DFT results

## manganese mononitride (#139), +2% biaxial (001) strain at constant perpendicular cell length
HSE12 results
maximum local spin moment: 3.666 μ_B
experiment: unstrained MnN (theta-MnN, tetragonally distorted NaCl type, I4/mmm): ordered moment = 3.3 μB (for Mn, 300 K, neutron powder diffraction)

## CFeSi (#12), alternating spin-up and spin-down (010) planes
WC results
maximum local spin moment: 0.675 μ_B

## NiO$_{2}$Rb$_{3}$ (#136), uniaxial strain ∥ [110]: +2.25%
r²SCAN-L results
maximum local spin moment: 0.794 μ_B

## BaBiO$_{6}$Rh (#163)
MS0 results
maximum local spin moment: 1.027 μ_B

## BaFeLaO$_{6}$Ta (#82)
M06-SX results
remark: doubtful: the run may have ended in a false, metastable or unconverged electronic or spin state
maximum local spin moment: 3.738 μ_B

## caesium hexafluoroosmate(V) (#166)
DD-RSH-CAM results
maximum local spin moment: 2.559 μ_B

## AuCuFe$_{2}$O$_{4}$ (#187), biaxially strained by +1.2% in the (0001) plane
LAK results
maximum local spin moment: 4.144 μ_B

## C$_{5}$CuN$_{6}$ORu (#107)
HSE results
maximum local spin moment: 0.771 μ_B
median ħω of optical transitions: 9.316 eV

## Cs2Li2RhO4 (Immm)
SCAN+rVV10 results
maximum local spin moment: 0.543 μ_B

## Cr$_{3}$O$_{8}$Zn$_{3}$ (#166), moments aligned in the same direction
HSE results
maximum local spin moment: 2.680 μ_B

## BaNiTe2O8 (R-3), ++− spin pattern
LDA+U results
maximum local spin moment: 1.696 μ_B
relative energy E$_{rel}$ (ferromagnetic start = 0): 0.508 meV per Ni atom

## CrNaSe$_{2}$ (#164), under 1.5 GPa pressure
GGA-PBEsol results
maximum local spin moment: 2.939 μ_B
magnetocrystalline anisotropy per atom (positive favours an easy axis over an easy plane): 0.006 meV per atom
MAE density (easy axis if positive): 0.051 MJ/m³
orbital part of the moment on the most strongly magnetic element: 0.005 μ_B
experiment: CrNaSe2 (R-3m) at ambient pressure: ordered moment = 2.36 μB (for Cr, powder neutron diffraction)

## 1T-VTe2 (P-3m1), spins ferromagnetic
HSE06+D3(BJ) results
maximum local spin moment: 1.810 μ_B

## Cl$_{6}$KNiRh (#149)
rMGGAC results
maximum local spin moment: 1.660 μ_B

## CrLi$_{2}$O$_{4}$Rb (#121), alternating spin-up and spin-down (101) planes
GGA-PBEsol results
maximum local spin moment: 0.732 μ_B
ΔE vs. ferromagnetic start: 1.82 meV per Cr atom

## CoCrRhSe$_{4}$ (#8), spin spiral with a rotation angle of 120°
AM05 results
maximum local spin moment: 2.329 μ_B
energy relative to the ferromagnetically initialized state: 10.51 meV per Cr atom

## CoCrLi$_{2}$O$_{4}$ (#12), +1.5% strain along the [001] axis, no transverse cell relaxation
WC results
maximum local spin moment: 2.490 μ_B

## Fe$_{4}$TaTi (#156)
GGA-PBE results
maximum local spin moment: 1.590 μ_B

## Cu4As6N12O (I-43m)
HSE results
maximum local spin moment: 0.544 μ_B

## MgMn$_{2}$O$_{5}$Sn$_{2}$ (#8)
HSE results
remark: not the ground state
maximum local spin moment: 4.184 μ_B

## AuCoNa$_{2}$O$_{4}$ (#6), biaxially strained by -2% in the (100) plane
r²SCAN results
maximum local spin moment: 1.672 μ_B

## BrI$_{5}$K$_{2}$V (#107)
HSE results
maximum local spin moment: 1.189 μ_B

## CuMnRbTe$_{2}$ (#119), uniaxial strain ∥ [001]: +2.4%
GGA-PBEsol results
maximum local spin moment: 4.072 μ_B
elastic strain energy: 1.331 meV per atom
axial stress under uniaxial loading (tensile positive): 0.681 GPa

## CrF$_{6}$Li$_{2}$Na (#148), in the NaLi$_{2}$MoF$_{6}$ lattice
HSE results
maximum local spin moment: 2.873 μ_B

## Ag$_{2}$Cr$_{3}$S$_{8}$Ta (#166), moments aligned in the same direction
MVS results
maximum local spin moment: 3.106 μ_B

## AgINi$_{2}$O$_{6}$ (#146), biaxially strained by -1% in the (0001) plane
r²SCAN results
remark: not the ground state
maximum local spin moment: 1.696 μ_B
elastic strain energy: 1.963 meV per atom
mean in-plane stress (negative in compression): -2.759 GPa

## C8H28F10N4O2Ti2 (P21/c), at 2.5 GPa
MS0 results
remark: not the ground state
maximum local spin moment: 0.000 μ_B

## Mn2Cl2BrI (Cm), spins parallel
HSE results
maximum local spin moment: 4.580 μ_B

## CdMnSe2 (Cm)
TASK results
maximum local spin moment: 4.458 μ_B

## CoP2O6 (P-31m)
B1WC results
remark: not the ground state
maximum local spin moment: 2.730 μ_B

## double perovskite strontium nickel tungstate (#87)
DFT-LDA results
maximum local spin moment: 1.538 μ_B
experiment: ordered moment = 1.9 μB (tetragonal B-site ordered double perovskite, for Ni, 1.5 K, neutron powder diffraction)

## Ta2VO6 (P42/mnm)
DFT-LDA results
remark: not the ground state
maximum local spin moment: 2.306 μ_B